DFT results

As measured, LaAlO3 (R-3c) has a = 3.792 Å (pseudocubic perovskite, single crystal, pseudocubic cell) and a density of 6.51 g/cm³ (rhombohedral perovskite). Calculations on rhombohedral LaAlO3 (R-3c) with PBEsol yield a unit-cell edge length a of 5.353 angstrom, a unit-cell parameter c of 13.04 angstrom, a crystal density of 6.583 g/cc, an average nearest-neighbor distance of 2.016 angstrom and a mean bond length at the La site for 12-fold coordination of 2.675 angstrom.
With PBE, we obtain for indium at the molybdenum position (InMo) in a sheet of WMoTe4 (1 out of 6) a unit-cell edge length a of 3.531 angstrom, a b lattice parameter of 6.441 angstrom, a thickness t measured between outermost atomic centres of 4.208 angstrom, an average distance from the dopant site to its 8 nearest neighbors of 3.072 angstrom and a relative change in area per atom of 2.815 %.
Calculations on strontium at the barium position (SrBa) in Ba3N (P6_3/mcm) (1 out of 18) with PBE yield a unit-cell edge length a of 7.666 angstrom, a unit-cell parameter c of 7.012 angstrom, an average distance from the dopant site to its 2 nearest neighbors of 2.637 angstrom and a per-atom volume change ΔV/V0 of -1.311 %.
With r2SCAN, we obtain for P substituting for C in Hf2TiCN2 (P3m1) (1 in 4) a unit-cell edge length a of 3.224 angstrom, a unit-cell parameter c of 7.759 angstrom, an average distance from the dopant site to its 6 nearest neighbors of 2.398 angstrom and a per-atom volume change ΔV/V0 of 3.955 %.
With r2SCAN, we obtain for Bi2Se (P-3m1) a unit-cell edge length a of 4.233 angstrom and a unit-cell parameter c of 24.48 angstrom.
When CdS (P63mc) is measured, a = 4.14, c = 6.71 Å (hexagonal) and the density is 4.83 g/cm³ (hexagonal, 293 K). Calculations on hexagonal cadmium monosulfide with PBE yield a unit-cell edge length a of 4.200 angstrom, a unit-cell parameter c of 6.835 angstrom, a crystal density of 4.594 g/cc, an average nearest-neighbor distance of 2.568 angstrom and a mean bond length at the Cd site for 4-fold coordination of 2.569 angstrom.
With PBEsol, we obtain for zinc at the indium position (ZnIn) in InAlO3 (R32) (1 out of 8) a unit-cell edge length a of 5.170 angstrom, a unit-cell parameter c of 13.56 angstrom, an average distance from the dopant site to its 6 nearest neighbors of 2.165 angstrom and a per-atom volume change ΔV/V0 of -1.166 %.
With PBE+D3(BJ), we obtain for P substituting for S (site 4 of 4) in MoSSe (Cm) (1 in 8) a unit-cell edge length a of 24.98 angstrom, a b lattice parameter of 3.225 angstrom, a unit-cell parameter c of 5.581 angstrom, an average distance from the dopant site to its 3 nearest neighbors of 2.413 angstrom and a per-atom volume change ΔV/V0 of -1.140 %.
With LDA, we obtain for La3Sc (P63/mmc) a unit-cell edge length a of 7.013 angstrom, a unit-cell parameter c of 5.669 angstrom, a crystal density of 6.350 g/cc, an average nearest-neighbor distance of 3.419 angstrom and a shortest interatomic distance of 3.408 angstrom.
Calculations on Si2GeO6 (C222) with PBE yield a unit-cell edge length a of 5.169 angstrom, a b lattice parameter of 9.104 angstrom, a unit-cell parameter c of 5.699 angstrom, a crystal density of 2.784 g/cc, an average nearest-neighbor distance of 1.638 angstrom and a mean bond length at the Si site for 4-fold coordination of 1.625 angstrom.
With PBEsol, we obtain for hafnium at the zirconium position (HfZr) (next to 6 N) in Zr5C2N3 (R-3m) (Hf doping level: 6.67%) a unit-cell edge length a of 3.257 angstrom, a unit-cell parameter c of 39.76 angstrom, an average distance from the dopant site to its 6 nearest neighbors of 2.245 angstrom and a per-atom volume change ΔV/V0 of -0.272 %.
In experiments on WO3 (P4/ncc), a = 5.288, c = 7.863 Å (diffraction). Calculations on tetragonal WO3 (P4/ncc) with r2SCAN yield a unit-cell edge length a of 5.244 angstrom and a unit-cell parameter c of 7.908 angstrom.